PBE+D3(BJ) gives monoclinic InSb3Se2Te4 in Cm, #8 a formation energy of -0.2 eV/atom.
LDA gives copper a volume of 11 Å³/atom. Measurements on it find a volume of 11.81 Å³/atom (diffraction).
PBEsol predicts that orthorhombic NaSi2N3 in Cmc21, #36 (-1.6% [010] uniaxial strain) has a longest distance from Si to its first shell of neighbours of 1.766 Å and a mean transverse strain of 0.374 %.
PBE predicts that PbRe2O6 in R-3m (+1.2% uniaxial strain along [0001]) (remark: doubtful) has an energy relative to the unstrained cell of 2.353 meV/atom.
PET-OMat-S (machine-learned potential) gives Rb3MnF6 in I4/mmm a volume of 20 Å³/atom.
PBE+D3(BJ) gives trigonal PbSiP2 in P3m1, #156 a lattice constant a of 3.720 Å, a lattice constant c of 8.466 Å, a density of 4.864 g/cm³ and a mean distance to the nearest neighbour of 2.347 Å.
PBE gives BaSrHfSnO6 in P4/nmm a calculated smallest direct gap of 2.601 eV.
PET-MAD-S 1.6 (machine-learned potential) predicts that Ge3Si3N8 in R3 (-0.8% biaxial strain in the (0001) plane) has an energy relative to the unstrained cell of 2.204 meV/atom and a mean in-plane stress, positive in tension of -4.415 GPa.
LDA gives trigonal Ga2PAs in P3m1, #156 a volume of 21 Å³/atom.
LDA gives Zn2STe in R3m a volume of 23 Å³/atom.
MACE-MPA-0 (machine-learned potential) gives orthorhombic Li2MnF4 in Cmmm, #65 a bulk modulus of 67 GPa.
r²SCAN predicts that cubic PbLaFeTiO6 in F-43m, #216 has a density of 7.456 g/cm³, a mean distance to the nearest neighbour of 2.116 Å, a lattice constant a of 7.864 Å and a mean distance from the Pb site to its 12 nearest neighbours of 2.780 Å.
GW (G0W0 from PBEsol) gives hexagonal TiSiC2 in P63mc, #186 (-2% biaxial strain parallel to (0001)) a calculated smallest direct gap of 1.238 eV.
rigid-ion Morse (force field) predicts that orthorhombic SnGe3O8 in Pmmm, #47 (+1.5% biaxial strain parallel to (001)) has an energy relative to the unstrained cell of 8.735 meV/atom and a mean in-plane stress, positive in tension of 9.040 GPa.
PBEsol gives rhombohedral KO3Br in R3m, #160 a hole mass (harmonic mean over directions) of 1.888 m_e.
LDA gives trigonal Ti2Pt3Se10 in P-3m1, #164 a density of states within about 0.4 eV of the Fermi level of 0.319 states/eV per atom.
PBEsol gives hexagonal Zn2SbI in P-6m2, #187 (pressure: 0.5 GPa) a density of states at the Fermi level of 0.324 states/eV per atom and a mean Fermi velocity of 7.168 10⁵ m/s.
r²SCAN predicts that an ultrathin sheet of indium(III) iodide has a mean electron effective mass of 1.31 m_e.
r2SCAN+rVV10 gives a sheet of CoBr2 (remark: not the ground state; doubtful) an electron affinity of 5.1 eV.
PBE predicts that Cd3SSeTe in P3m1 has a shear modulus (Hill average) of 14.19 GPa, a Young's modulus (Hill average) of 38.35 GPa, an elastic constant C11 of 65.33 GPa, an elastic constant C12 of 33.38 GPa, an elastic constant C13 of 29.14 GPa and an elastic constant C33 of 72.49 GPa.
SevenNet-0 (machine-learned potential) gives orthorhombic GaIn7N8 in Pmm2, #25 a shear modulus (Hill average) of 51.47 GPa, a Young's modulus (Hill average) of 134.9 GPa, a Poisson's ratio (Hill average) of 0.310, a Vickers hardness (empirical estimate) of 7.772 GPa, a longitudinal speed of sound in a polycrystal of 5.343 km/s and a transverse speed of sound in a polycrystal of 2.803 km/s.
PBEsol predicts that an ultrathin sheet of Pt3TeS2Se3 (biaxial in-plane strain ε = +2%) has an energy relative to the unstrained cell of 9.116 meV/atom and a mean in-plane stress, positive in tension of 1.847 N/m.
PBEsol predicts that rhombohedral Mg3InAlO6 in R3m, #160 has a mean electron effective mass of 0.36 m_e.
CHGNet 0.3.0 (machine-learned potential) predicts that Cs3Sb in P63/mmc has a volume of 56 Å³/atom.
PBE+D3(BJ) predicts that trigonal W4SSe7 in P3m1, #156 (-2.4% biaxial strain parallel to (0001)) (remark: doubtful) has a hole mass (harmonic mean over directions) of 1.256 m_e.
r²SCAN gives cubic CaPt2 in Fd-3m, #227 (keeping the CaAl2 lattice) a mean distance to the nearest neighbour of 2.986 Å and a mean distance from the Pt site to its 6 nearest neighbours of 2.824 Å.
PBEsol gives orthorhombic PdNiSi2 in Pmm2, #25 a longest distance from Pd to its first shell of neighbours of 2.846 Å.
LDA predicts that cubic CsCaHfNbO6 in F-43m, #216 (remark: doubtful) has a hole mass (harmonic mean over directions) of 1.435 m_e.
GFN1-xTB (tight binding) gives TiO2(B) in C2/m (-2% uniaxial strain along [010]) (remark: doubtful) a mean electron effective mass of 2.40 m_e. As measured, unstrained TiO2 (anatase, I41/amd) has an electron mass of 1 m_e (smallest effective mass, slightly oxygen-deficient).
SevenNet-l3i5 (machine-learned potential) gives trigonal Sn3GeSi2 in P3m1, #156 (+0.5% biaxial strain parallel to (10-10)) a volume of 28 Å³/atom.
r²SCAN predicts that monoclinic WTi3Si3Ge in Pm, #6 has a shortest distance from Si to its first shell of neighbours of 2.586 Å and a longest distance from Si to its first shell of neighbours of 3.018 Å.
PBE predicts that Re2S3Se in Cm has a density of states within about 0.2 eV of the Fermi level of 0.276 states/eV per atom.